DFT results

Q: What does DFT (PBEsol) give for In2GaAlP4 (space group Cm)?
A: The mean atomic volume is 22.8 Å^3/atom.

Task: estimate the DFT (PBEsol) result for TaWMo2N2 (space group P21/m) ([100] axis strained uniaxially by +1.5%).
Answer: mean atomic volume 12.0 Å^3/atom

Q: What does DFT (PBEsol) give for Zr3Co3Ge2Si (space group P-62m)?
A: The mean atomic volume is 14.8 Å^3/atom.

Q: What does PET-MAD-S 1.6 (machine-learned potential) give for Hg2AsCl (space group R3m)?
A: The mean atomic volume is 30.4 Å^3/atom.

Q: What does SCAN give for KYSn2O6 (space group Amm2) (input geometry with Cm symmetry)?
A: The mean atomic volume is 13.2 Å^3/atom.

Task: estimate the MACE-MPA-0 (machine-learned potential) result for Pb2SeTe (space group Pmc21) (ε_biax = +3% in the (100) plane).
Answer: mean atomic volume 35.1 Å^3/atom

Task: estimate the DFT (PBE) result for CrVO4 (space group P-421m) (ε_biax = -2.4% in the (100) plane).
Answer: mean atomic volume 9.7 Å^3/atom
Experimentally, unstrained CrVO4 (Cmcm) has a volume of 11.38 Å³/atom (diffraction).

Q: What does DFT-LDA give for TaSiAs (space group P4/nmm)?
A: The mean atomic volume is 15.5 Å^3/atom.
Experimentally, TaSiAs (P4/nmm) has a volume of 16.03 Å³/atom (diffraction).

Task: estimate the MACE-MPA-0 (machine-learned potential) result for SrCd2As2 (space group P-3m1).
Answer: mean atomic volume 26.5 Å^3/atom

Q: What does PET-MAD-S 1.6+D3(BJ) (machine-learned potential) give for MgS (space group P63mc) (ε_biax = -1.5% in the (11-20) plane)?
A: The mean atomic volume is 22.0 Å^3/atom.
Experiment gives unstrained MgS (Fm-3m) a volume of 17.61 Å³/atom (diffraction).

Task: estimate the DFT (PBEsol) result for Ba4As3 (space group I-43d) (-3% uniaxial strain along [001]).
Answer: mean atomic volume 33.4 Å^3/atom

Q: What does PET-MAD-S 1.6 (machine-learned potential) give for W7Mo (space group P-4m2) ([110] axis strained uniaxially by +2%)?
A: The mean atomic volume is 16.3 Å^3/atom.

Task: estimate the PW91 result for Ni2AlGe (space group Fm-3m).
Answer: mean atomic volume 12.4 Å^3/atom

Q: What does r2SCAN meta-GGA give for rock salt LaS (space group Fm-3m)?
A: The mean atomic volume is 25.5 Å^3/atom.
In the lab, it shows a volume of 24.24 Å³/atom (diffraction).

Task: estimate the rSCAN result for TiIn (space group P4/mmm).
Answer: mean atomic volume 18.8 Å^3/atom

Task: estimate the DFT (PBEsol) result for hexagonal close-packed Y.
Answer: mean atomic volume 31.2 Å^3/atom
Measurements on Y (P63/mmc) find a volume of 33.79 Å³/atom (diffraction).

Task: estimate the PW91 result for IrNi7Si8 (space group Cm) (at 4 GPa).
Answer: mean atomic volume 12.4 Å^3/atom

Task: estimate the WC result for NbAl5 (space group P6322).
Answer: mean atomic volume 16.1 Å^3/atom

Task: estimate the PET-OMat-S (machine-learned potential) result for Zr2TiC (space group P63/mmc) (ε_biax = +1.6% in the (0001) plane).
Answer: mean atomic volume 17.9 Å^3/atom

Task: estimate the GFN1-xTB (tight binding) result for wurtzite BeTe (space group P63mc) ([11-20] axis strained uniaxially by +0.75%).
Answer: mean atomic volume 21.5 Å^3/atom

Task: estimate the vdW-DF-C09 result for D022 TaAl3 (space group I4/mmm) (+2% uniaxial strain along [001]).
Answer: mean atomic volume 16.0 Å^3/atom
Experimentally, unstrained TaAl3 (I4/mmm) has a volume of 15.75 Å³/atom (293 K, diffraction).

Q: What does DFT (PBE) give for Pd5SiSn (space group R3m) (at 8 GPa)?
A: The mean atomic volume is 15.4 Å^3/atom.

Task: estimate the GFN1-xTB (tight binding) result for GeSi3 (space group P3m1).
Answer: mean atomic volume 22.6 Å^3/atom

Q: What does DFT (PBEsol) give for CaTi4P6O24 (space group R-3) ([0001] axis strained uniaxially by +1.5%)?
A: The mean atomic volume is 13.0 Å^3/atom.